DFT results

With PBE, we obtain for SnSi9 (Imm2) (remark: doubtful) a mean electron effective mass of 0.25 electron masses.
Calculations on cubic cesium germanium bromide with PBEsol+D3 (remark: doubtful: the gap is so narrow that the bands may be inverted) yield a mean electron effective mass of 0.06 electron masses.
With revPBE, we obtain for KScHf2O6 (Amm2) (remark: doubtful) a mean electron effective mass of 2.21 electron masses.
Calculations on Y4InN5 (R-3m) with r2SCAN yield a mean electron effective mass of 0.36 electron masses.
Calculations on SnGeSi6O16 (C2) (+2% biaxial strain in the (010) plane) with PBE yield a mean electron effective mass of 0.83 electron masses.
With optB88-vdW, we obtain for YPbAsI2 (P-6m2) (remark: doubtful) a mean electron effective mass of 1.21 electron masses.
With LAK, we obtain for Hf3TiO8 (P2/m) (P = 3 GPa) (remark: doubtful) a mean electron effective mass of 1.79 electron masses.
Calculations on AgLiNb2O6 (R3) with mBJ (remark: doubtful) yield a mean electron effective mass of 2.03 electron masses.
With PBE, we obtain for Zn2SnGeN4 (Pc) a mean electron effective mass of 0.09 electron masses.
With PBE, we obtain for W2MoO9 (Cmmm) (+2.4% biaxial strain in the (001) plane) (remark: doubtful: the gap is so narrow that the bands may be inverted) a mean electron effective mass of 0.24 electron masses.
With r2SCAN, we obtain for HfZrTi2O8 (P2) a mean electron effective mass of 2.40 electron masses.
Calculations on strontium titanate (P6_3/mmc) with r2SCAN yield a mean electron effective mass of 0.69 electron masses. In the lab, SrTiO3 (Pm-3m) shows an electron mass of 1.5 mₑ (a cyclotron mass, at a low temperature, by quantum oscillations, on electron-doped single crystals).
With LDA, we obtain for SnGe3SSe3 (Pm) (+1.5% [001] uniaxial strain) a mean electron effective mass of 0.23 electron masses.
With PBEsol+D3(BJ), we obtain for Ga3Al3P4As2 (Pmm2) (remark: doubtful) a mean electron effective mass of 0.33 electron masses.
With r2SCAN+SOC, we obtain for wurtzite MgTe (P63mc) (+3% biaxial strain in the (10-10) plane, other dimensions held) a mean electron effective mass of 0.19 electron masses.
Calculations on Ba2LaAsO6 (Fm-3m) with WC yield a mean electron effective mass of 0.48 electron masses.
With LDA, we obtain for ScYAl2N4 (P4/mmm) a mean electron effective mass of 0.26 electron masses.
Calculations on MgCd2MnS4 (Pm) with PBEsol yield a mean electron effective mass of 0.15 electron masses.
Calculations on Al2NP (Pmc2_1) with PBE+D4 yield a mean electron effective mass of 0.25 electron masses.
Calculations on TeSMoO9 (Amm2) with PBE (remark: doubtful: the gap is so narrow that the bands may be inverted) yield a mean electron effective mass of 0.88 electron masses.
Calculations on HfZr3S8 (I-42m) with PBE yield a mean electron effective mass of 0.28 electron masses.
With r2SCAN, we obtain for Al2PAs (R3m) a mean electron effective mass of 0.32 electron masses.
Calculations on CdZnSiO4 (Imma) with PBEsol yield a mean electron effective mass of 0.24 electron masses.
Calculations on TiSiC2 (P3m1) (ε_biax = +2% in the (0001) plane) with LDA yield a mean electron effective mass of 0.81 electron masses.
With PBE, we obtain for Ga7AlN8 (Cm) (-0.5% [010] uniaxial strain) a mean electron effective mass of 0.18 electron masses.
With PBE, we obtain for willemite-II silicon nitride (ε_biax = +1% in the (111) plane) (remark: doubtful) a mean electron effective mass of 0.70 electron masses. Experiment gives Si3N4 (amorphous) an electron mass of 0.5 m_e (film, approximate value).
Calculations on CdHgBr4 (C2/m) (fixed CdHgCl4 cell) with GLLB-SC (remark: doubtful) yield a mean electron effective mass of 0.28 electron masses.
Calculations on SiSnGe2O8 (P2/m) with PBEsol yield a mean electron effective mass of 0.26 electron masses.
With PBE+D3, we obtain for GeSi4C5 (P3m1) (ε_biax = +0.5% in the (0001) plane) a mean electron effective mass of 0.34 electron masses.
Calculations on a freestanding sheet of YInSe2Cl2 with PBE yield a mean electron effective mass of 0.51 electron masses.
With r2SCAN, we obtain for germanium nitride (P31c) (ε_biax = -2% in the (0001) plane) a mean electron effective mass of 0.27 electron masses.
With AM05, we obtain for CdZn5O6 (Cm) (ε_biax = +0.8% in the (100) plane) a mean electron effective mass of 0.12 electron masses.